Simulation summary

B6Sb (R-3m) | GGA-PBEsol | mass density: 4.324 g/cm³ | nearest-neighbor distance averaged over all atoms: 1.811 Å | lattice parameter along the a axis: 6.439 Å | c: 11.98 Å | average Sb-site bond length (3 nearest neighbors): 2.164 Å
Mo2GaC MAX phase, +2.4% isotropic strain within the (0001) plane | PET-OMAD-S (machine-learned potential) | energy difference ΔE with respect to the unstrained lattice: 9.431 meV/atom | average in-plane stress (σ_xx + σ_yy)/2 (tensile > 0): 4.953 GPa
CaCd2As2 (P-3m1), -1% isotropic strain within the (0001) plane | PBEsol+D3 | frequency of the lowest Γ-point optical mode (negative values denote imaginary frequencies): 72.39 cm-1
Al3PAsSb (P3m1) | PBE+D3 | computed lowest direct bandgap: 0.633 eV
beta-CoGa, (001) in-plane biaxial strain of -4.5%, no out-of-plane cell relaxation | r²SCAN (remark: doubtful: differences from other cells or methods may come from unequal k-meshes, smearings or other settings) | frequency of the lowest Γ-point optical mode (negative values denote imaginary frequencies): 296.1 cm-1
Hf2ZrSiO8 (R3m), at the lattice parameters of Hf2ZrTiO8 | r²SCAN | computed lowest direct bandgap: 2.880 eV
cubic barium stannate, under uniaxial strain of -1.5% in the [001] direction | GGA-PBE (remark: doubtful) | hole eff. mass (directional harmonic avg.): 1.011 m_e
CuPt-ordered Ga2PAs (R3m), +1.5% uniaxial strain along [11-20] | r2SCAN+D3(BJ) | energy difference ΔE with respect to the unstrained lattice: 2.024 meV/atom | uniaxial tensile stress (negative in compression): 2.005 GPa
Mg4Zn3O7 (R-3m) | rigid-ion Morse (force field) | frequency of the lowest Γ-point optical mode (negative values denote imaginary frequencies): 83.71 cm-1
La3TiAl2O9 (P4/mmm) | LDA (remark: doubtful: it includes the strain energy of another functional's geometry) | formation energy per atom: -3.60 eV/atom
HfZr2C3 (I4/mmm) | GGA-PBE | computed band gap E_g: 0.00 eV
BaY2CoO5 (Immm) | GGA-PBEsol | formation energy per atom: -2.80 eV/atom
GaAlBN3 (P3m1) | GGA-PBEsol | electron effective mass: 0.40 m_e
BaNbIr6Si4 (P6/mmm) | LDA (remark: doubtful) | mean density of states in a window of roughly ±0.4 eV centred on E_F: 0.613 states/eV per atom
ordered AlSe0.75S0.25 (P3m1), (0001) in-plane biaxial strain of +3%, no out-of-plane cell relaxation | r²SCAN | electron effective mass: 0.69 m_e
MgCo6Ge3Si3 (P-6m2), -1.2% isotropic strain within the (0001) plane | GGA-PBE | volume: 12.3 A^3/atom
GaAlNAs (P3m1) | GGA-PBE | mean density of states in a window of roughly ±0.2 eV centred on E_F: 0.144 states/eV per atom | average Fermi velocity: 4.063 10⁵ m/s
VGe3 (Pm-3n), under uniaxial strain of +1.5% in the [111] direction | GGA-PBE (remark: doubtful) | spin polarization around the Fermi energy: -37.45 %
Ga2AlN3 (P3m1) | PET-MAD-S 1.6 (machine-learned potential) | volume: 11.1 A^3/atom
ω-tantalum | GGA-PBEsol | volume: 18.0 A^3/atom; vs lab value: Ta (P-421m): volume = 18.34 Å³/atom (diffraction)
Y2ZrO5 (Pnma), ε = +3% along [001], all other strain components zero | GGA-PBEsol | energy difference ΔE with respect to the unstrained lattice: 7.053 meV/atom | uniaxial tensile stress (negative in compression): 5.596 GPa
ordered GeS0.75Se0.25, sheet, at the lattice parameters of Sn4S3Se | HSE06 | VBM depth below vacuum: 5.63 eV
ordered Hf0.2Zr0.8O2 (R-3m), at 15 GPa | GGA-PBEsol | volume: 10.2 A^3/atom
hexagonal niobium disilicide, (0001) in-plane biaxial strain of -3.6%, no out-of-plane cell relaxation | r²SCAN | nearest-neighbor distance averaged over all atoms: 2.552 Å | minimum first-shell coordination distance d_min of Si: 2.538 Å | maximum first-shell Si–neighbour separation r_max: 3.254 Å